Calculated properties

* IrWO$_5$ (iridium tungsten oxide) in Amm2, #38, neutral Li interstitial, relative to the pure elements, supercell of 28 atoms: PET-MAD-S 1.6 (machine-learned potential) defect formation energy -2.68 eV
* Fe$_4$Co intermetallic in I4/mmm, #139, (001) slab, 14.1 Å slab: r²SCAN+rVV10 (remark: doubtful: it includes the strain energy of another functional's geometry) surface formation energy 2.98 J/m²
* NiTiO$_2$Br$_2$ in Pmm2, #25, 2D sheet, 1-layer-thick film: rev-vdW-DF2 (remark: doubtful) ionization potential (IP) 6.15 eV
* O3-NaCoO2 in R-3m: LDA mean atomic volume 8.9 Å^3/atom
* CdAs$_2$O$_6$ in P$\bar{3}$1m, #162, (11$\bar{2}$0) slab, 9.8 Å slab: PBE conduction band minimum below the vacuum level 6.14 eV
* FePtSi$_2$ (iron platinum silicide) in P2$_1$, #4, (001) slab, 9.4 Å slab: rev-vdW-DF2 (remark: doubtful) work function 5.13 eV
* orthorhombic tridymite (SiO2) in C2221: Tersoff (force field) mean atomic volume 15.7 Å^3/atom [experiment: volume = 15.08 Å³/atom (diffraction)]
* CaF2-type NiSi$_2$, (111) slab, 18.7 Å slab: PET-MAD-S 1.6 (machine-learned potential) surface formation energy 1.25 J/m²
* NbWSe$_2$S$_2$ in Pm, #6: PBE+D3(BJ) mean atomic volume 19.2 Å^3/atom
* karelianite (V$_2$O$_3$), (0001) slab, 4.7 Å slab: PBEsol mean nearest-neighbour distance 1.818 angstrom, separation of the film's two opposite outermost atomic planes 3.651 angstrom, shortest nearest-neighbor distance 1.784 angstrom
* 3R-MoTe$_2$, 2D sheet, layer count 3: rVV10 energy of cleavage 0.46 J/m²
* 2H-SnS$_2$ in P$\bar{3}$m1, #164, 2D sheet, 1-layer-thick film: LDA (VWN) (remark: doubtful: it includes the strain energy of another functional's geometry) energy of cleavage 0.18 J/m²
* HfMoSi (hafnium molybdenum silicide) in Pnma, #62, (100) slab, 10.4 Å slab: PBEsol surface formation energy 3.19 J/m²
* NaPb3 in Pm-3m, (111) surface, 11.2 Å film: r²SCAN (remark: doubtful) near-Fermi-level density of states (DOS, window half-width ≈ 0.2 eV) 0.448 states/eV per atom
* NiTeSe in P3m1, #156: r²SCAN+rVV10 cell length a 3.706 angstrom, lattice parameter c 5.064 angstrom
* β-Co, (111) slab, 6.0 Å slab: PBEsol mean nearest-neighbour distance 2.423 angstrom, separation of the film's two opposite outermost atomic planes 3.935 angstrom, shortest nearest-neighbor distance 2.423 angstrom
* ScGa$_2$AlO$_6$ (scandium gallium aluminum oxide) in R3, #146, Zn atom occupying a Ga lattice site (site 2 of 2), site fraction 1/8: PBEsol calculated largest gap near E$_F$ 3.347 eV, calculated ε(lowest unoccupied) − ε(highest occupied) 0.000 eV
* In$_6$As$_3$Sb$_2$P in P31m, #157: PBEsol frequency of the highest optical mode at Γ in the computed cell 307.0 1/cm, E$_{mix}$ (ref. In$_2$AsSb and In$_2$AsP, both P3m1) -4.829 meV per atom
* rock-salt NaCl in Fm$\bar{3}$m, #225: PBE cell length a 5.684 angstrom, density ρ 2.114 g/cm3, mean nearest-neighbour distance 2.842 angstrom, mean Cl–neighbor distance (6 nearest neighbors) 2.842 angstrom [experiment: a = 5.641 Å (single crystal, equals 2d spacing of (200)), density = 2.163 g/cm³ (halite, at STP)]
* Al4P3As in Cm, (010) surface, 7.8 Å film: PBE+D3(BJ) calculated direct band gap 1.506 eV
* NiPt intermetallic in R$\bar{3}$m, #166, (11$\bar{2}$0) slab, 6.7 Å slab: LDA (remark: doubtful: it includes the strain energy of another functional's geometry) surface formation energy 2.88 J/m²
* Ta$_3$CN$_2$ in Ama2, #40, (010) slab, 4.5 Å slab: PBEsol surface formation energy 3.83 J/m²
* TiTaV$_2$O$_8$ (titanium tantalum vanadium oxide) in P2/m, #10: PET-OMat-S (machine-learned potential) mean atomic volume 11.0 Å^3/atom
* cubic CoSe2 in Pa-3: r²SCAN net magnetic moment μ 0.32 Bohr magnetons per atom